| Formula | Space group | System | Theory | Remark | Result | measured |
|---|---|---|---|---|---|---|
| GeSi5N8 | No. 6 | neutral nitrogen vacancy (V_{N}) (site 1 of 8), 28-atom host supercell, chemical potentials taken from the elemental phases | PET-OMat-S+D3(BJ) (machine-learned potential) | - | E_f 4.11 eV | - |
| FeSe | - | As substituting for Se in a sheet, 5.56% As | DFT-PBEsol | doubtful | work function φ 4.44 eV | - |
| MgGaInO4(11-20) surface | No. 160 | film 6.7 angstroms in thickness | DFT-r2SCAN | - | ionization potential (IP) 6.35 eV | - |
| Cu2SrAs2(100) surface | No. 139 | film 6.2 angstroms in thickness | DFT-r2SCAN | - | surface formation energy 0.91 J/m² | - |
| InAlCO | No. 156 | - | DFT-PBEsol | - | unit-cell parameter a 3.473 Å; lattice constant c 5.415 Å; crystal density 4.986 g/cm^3; mean nearest-neighbour distance 1.999 Å; minimum nearest-neighbour distance 1.913 Å | - |
| GaInSeTe | - | two-dimensional (2D) nanosheet | DFT-PBE | doubtful | ionization potential (IP) 5.05 eV | - |
| Bi5SbSeTe5 | No. 156 | neutral bismuth vacancy (V_{Bi}) (site 1 of 5), 36-atom host supercell, chemical potentials taken from the elemental phases | MACE-MPA-0+D3(BJ) (machine-learned potential) | - | E_f 1.27 eV | - |
| Ga2TeSe | P63mc | sheet, 4 layers | HSE06@PBE | - | calculated minimum direct band gap 0.998 eV | GaTe0.5Se0.5 (alloy, monoclinic, C2/m): band gap 1.8 eV (nanostructure, photoluminescence) |
| SnGe4Te5 | No. 8 | - | DFT-PBEsol | doubtful: the gap is so narrow that the bands may be inverted | harmonic average of the effective mass of holes over crystal directions 0.069 m0 | - |
| TiTaAlC | P-3m1 | - | r2SCAN+SOC | - | D(E) averaged from about 0.4 eV below to about 0.4 eV above EF 0.299 states/eV per atom | - |
| Sn3S2Se4 | No. 8 | - | DFT (LDA) | - | calculated widest band gap in the vicinity of the Fermi level 0.470 eV; calculated ε(lowest unoccupied) − ε(highest occupied) 0.470 eV | - |
| TaNbP2 | Imm2 | - | AM05 | - | calculated ε(lowest unoccupied) − ε(highest occupied) 0.000 eV | - |